Calculated properties

Formula & Space group & Case & Theory & Remark & Result & experiment \\
\hline
AgNb2Se4 & P3m1 & - & r2SCAN+rVV10 & - & net magnetic moment 0.00 μB per atom & - \\
ZnIn2SnP4 & I-42m, tetragonal & - & r2SCAN+rVV10 & - & formation energy -0.30 eV per atom & - \\
GaSiO3 & P-31m, trigonal & (11-20) slab & r2SCAN & - & surface energy 1.27 J/m² & - \\
LiSr3RuO6 & R-3c, rhombohedral & (01-12) slab & r2SCAN & - & surface energy 1.07 J/m² & - \\
Cs5Au6 & Cmmm, orthorhombic & (010) slab & r2SCAN & on the first side of (010), next to Au and Cs & barrier to splitting adsorbed H2 in r2SCAN 0.57 eV; barrier to splitting gaseous H2 in r2SCAN 0.51 eV; energy of H2's fragments side by side in r2SCAN -0.36 eV; transition-state energy for splitting H2 in r2SCAN 0.51 eV & - \\
dicalcium germanide (Ca2Ge) & Fm-3m, cubic & - & r2SCAN & - & formation energy -0.72 eV per atom & - \\
HfZr5N5 & C2/m, monoclinic & - & PBEsol & - & mean surface energy of the equilibrium shape 1.74 J/m²; share of the equilibrium shape on its main form of face 33 %; flatness of the equilibrium shape 1.002; elongation of the equilibrium shape 1; sphericity of the equilibrium shape 0.81; formation energy of a 5 nm particle -1.586 eV per atom & - \\
Cu2WO4 & P-1, triclinic & - & derived from HSE06, and from the study of self-trapping (r2SCAN, with the carrier's self-interaction removed), with any spin-orbit correction & - & calculated band gap, with any spin-orbit shift, less the depth of the self-trapped hole's level 1.95 eV & - \\
lanthanum gallium garnet (La3Ga5O12) & Ia-3d, cubic & - & HSE06 & - & net magnetic moment 0.00 μB per atom & - \\
ErSeBr & Pmmn, orthorhombic & - & optB86b-vdW & - & formation energy -1.90 eV per atom & - \\
Sc11Rh4Al9 & Cmmm & - & r2SCAN & - & bulk modulus 93 GPa & - \\
Sr4ZrN4 & P-1, triclinic & - & r2SCAN+rVV10 & - & density 4.71 g/cm³; energy above competing phases -44 meV/atom; cohesive energy 4.84 eV/atom & - \\
cubic spinel cadmium indate & - & - & HSE06 & - & volume 13.9 Å³ per atom & volume = 13.75 Å³/atom (diffraction) \\
orthorhombic calcium titanate & Pnma, orthorhombic & - & a search for surface states (r2SCAN) & may differ on a face or cut of like energy & calculated reach of empty surface states into the gap 0.00 eV; calculated reach of filled surface states into the gap 0.24 eV; calculated part of the gap that surface states fill 0.24 eV & - \\
K3TaS4 & Pnma, orthorhombic & - & r2SCAN+rVV10 & - & density 3.09 g/cm³; energy above competing phases -197 meV/atom; cohesive energy 4.41 eV/atom & - \\
Ba3Sn2 & P43212, tetragonal & - & the study of doping limits (r2SCAN+rVV10, against HSE06's band edges) & - & n-type doping limit below the conduction-band bottom -0.22 eV; p-type doping limit above the valence-band top -0.42 eV & - \\
titanium nitride fluoride (TiNF) & Pmmn, orthorhombic & - & r2SCAN & - & electronic permittivity by r2SCAN 7.57 & - \\
CsEuAsSe3 & P21/c, monoclinic & - & HSE06 & - & calculated band gap 1.79 eV & - \\
Na8Tl7Ni8InF48 & P312, trigonal & - & HSE06 & the magnetic order is undecided & largest atomic moment 1.76 μB; magnetisation 0.00 T & - \\
Sc3RhO & Cmcm, orthorhombic & chlorine in an interstitial position (Cl_i) & r2SCAN & with one O atom pushed out of its site, with the framework broken & binding energy of one added Cl atom 1.14 eV & - \\
ordered In0.5Al0.5N & Pmc21, orthorhombic & copper in an interstitial position (Cu_i) & r2SCAN, against HSE06's band edges & - & defect's deepest level, from the nearer band edge 0.32 eV & - \\
Ta11V4 & P42/mnm, tetragonal & (301) slab & r2SCAN & - & surface energy 2.88 J/m² & - \\
CuGaSe2 & P-4m2 & - & r2SCAN+rVV10 & - & formation energy -0.55 eV per atom & CuGaSe2 (I-42d): formation enthalpy = -316.6 kJ/mol \\
PdSe2 & C2/c & - & r2SCAN & - & volume 21.0 Å³ per atom & PdSe2 (Pbca): volume = 21.20 Å³/atom (diffraction) \\